Simulation summary

CuTlS [P4/nmm], 2D slab, 1 layer by r2SCAN+rVV10 -> cleavage energy 0.5 J/m^2
Au₂TaNbZr [Cmcm] by DFT-PBEsol -> longitudinal wave velocity of the polycrystalline aggregate 4.330 km/s, isotropic aggregate V_S 2.131 km/s, Θ_D (elastic) 271.7 K
Ga₄Pt₁₃Y₆ [Im3̄m] by DFT-r2SCAN -> unit-cell parameter a 9.497 Å [measured: a = 9.447 Å (293 K, diffraction)]
Ru₅Mo₃ [P6̄m2] by DFT-PBEsol (remark: without LO-TO splitting) -> highest optical phonon frequency at Γ 235 cm^-1
Al₃Ga₈ [C2/m] by r2SCAN+SOC (remark: doubtful: it includes the strain energy of another functional's geometry) -> E_f 0.1 eV per atom
V3Cr3Ge2 [R32], (10-10) surface, 9.4 Å film by HSEsol -> electronic density of states near the Fermi level (within about 0.2 eV) 0.473 states/eV per atom
CdLi₂SiO₄ [Pmn2₁], Si-site In (InSi), 1 in 4 by PBEsol+D3(BJ) -> net spin magnetic moment per cell 0.998 μ_B, maximum local spin moment 0.158 μ_B
AuAg₃Ti₃ [Cmcm] by MACE-MPA-0 (machine-learned potential) -> E_f -0.1 eV per atom